Simulation summary

Q: What does DFT-PBEsol give for monoclinic MnAsO4·H2O (C2/c)?
A: The net magnetic moment μ is 0.00 μB per atom.

Task: estimate the DD-r2SCANH with spin-orbit coupling result for hexagonal CuB9N9I (P-6).
Answer: DD-r2SCANH minimum direct gap minus fundamental gap 0.00 eV

Q: What does DFT-r2SCAN give for monoclinic Ag5Fe3Al2S10 (Pm)?
A: The ρ is 4.28 g/cm^3, the decomposition energy ΔE_d (compound minus competing phases) is 23 meV/atom and the cohesive energy E_c is 3.86 eV per atom.

Task: estimate the r2SCAN+rVV10 result for hexagonal yttrium triiodide (P63/mcm).
Answer: average volume per atom 43.6 A^3/atom
As measured, YI3 (R-3) has a volume of 42.23 Å³/atom (293 K, diffraction).

Task: estimate the r2SCAN+U result for orthorhombic Ca2CrO4 (Pnma).
Answer: average volume per atom 14.4 A^3/atom

Q: What does DFT-PBE give for orthorhombic Cs2MnSe2 (Ibam)?
A: The ρ is 4.27 g/cm^3, the decomposition energy ΔE_d (compound minus competing phases) is -38 meV/atom and the cohesive energy E_c is 3.09 eV per atom.

Task: estimate the DFT-r2SCAN result for hexagonal Eu3SiO5 (P63mc).
Answer: max. atomic moment 6.70 Bohr magnetons, saturation magnetic polarisation J_s 1.76 T and min(E_non-FM) − E_FM 7 meV per magnetic atom
Experiment gives Eu3SiO5 (P4/ncc) a saturation moment per atom of 2.23 μB (0 K).

Task: estimate the DFT-r2SCAN result for monoclinic CaMn2Bi2 (P21/m).
Answer: ρ 7.12 g/cm^3, decomposition energy ΔE_d (compound minus competing phases) 33 meV/atom and cohesive energy E_c 3.01 eV per atom